Stillinger-Weber (force field) gives wurtzite CdS (space group P63mc) (+1.5% uniaxial strain along [1-100]) an atomic volume of 25.0 Å³ per atom. As measured, unstrained CdS (P63mc) has a volume of 25.12 Å³/atom (diffraction). LDA+U gives trigonal NiRe2O8 (nickel(II) perrhenate) (space group P-3m1) ((0001) in-plane biaxial strain of +1%) a net magnetization of 0.18 Bohr magnetons per atom. BLYP predicts that tetragonal intermetallic Ni5Ag (space group P4/mmm) has a net magnetization of 0.48 Bohr magnetons per atom. PBEsol+D3(BJ) predicts that orthorhombic ordered Hg0.2Zn0.8Se0.8Te0.2 (space group Imm2) has a calculated min. direct gap of 0.586 eV. EAM (force field) predicts that tetragonal intermetallic Ti3Cu2 (space group I4/mmm) (remark: without LO-TO splitting) has a highest-frequency Γ mode without LO–TO splitting of 285 cm⁻¹. GGA-PBEsol gives Ag3SO4F (space group P-43m) (-2% uniaxial strain along [110]) (remark: without LO-TO splitting) a highest-frequency Γ mode without LO–TO splitting of 1033 cm⁻¹. GGA-PBEsol predicts that Pb3SiGe4 (space group R3m) has an atomic volume of 27.3 Å³ per atom. PET-OMAD-S (machine-learned potential) gives tetragonal LiIn2SbTe2 (space group I-4m2) ((110) in-plane biaxial strain of +1.5%) a lowest zone-centre optic mode frequency (negative when imaginary) of 38.83 cm⁻¹. PET-OMat-S (machine-learned potential) gives rhombohedral intermetallic FeNi2Ag (space group R-3m) a formation energy of 0.15 eV atom⁻¹. HSE predicts that Cu2CdGeTe4 (space group I-42m) (+1.6% uniaxial strain along [001]) has an atomic volume of 29.0 Å³ per atom. PET-OMAD-S (machine-learned potential) predicts that rhombohedral intermetallic TiOs (space group R-3m) has an atomic volume of 14.3 Å³ per atom. Measurements on TiOs (Pm-3m) find a volume of 14.61 Å³/atom (diffraction). AM05 gives rhombohedral La2O3 (lanthanum(III) oxide) (space group R-3) an atomic volume of 18.7 Å³ per atom. In experiments on La2O3 (Ia-3), the volume is 18.62 Å³/atom (diffraction). r²SCAN+D3(BJ) gives trigonal hafnium tin sulfide (HfSnS4) (space group P3m1) ((0001) in-plane biaxial strain of -0.75%) an elastic strain energy of 1.500 meV/atom and a mean in-plane stress σ∥ (positive = tensile) of -1.332 GPa. CHGNet 0.3.0 (machine-learned potential) gives tetragonal Na2GeN2 (space group I4/mmm) ((100) in-plane biaxial strain of +0.75%) (remark: without LO-TO splitting) a highest-frequency Γ mode without LO–TO splitting of 820 cm⁻¹. vdW-DF3-opt1 predicts that triclinic SnPtS2SeTe (space group P1) (remark: doubtful: it includes the strain energy of another functional's geometry) has a formation energy of -0.39 eV atom⁻¹. GGA-PBEsol gives hexagonal scandium aluminum nitride (ScAl2N3) (space group P-6m2) (under uniaxial strain of -1.5% in the [1-100] direction) an atomic volume of 11.0 Å³ per atom.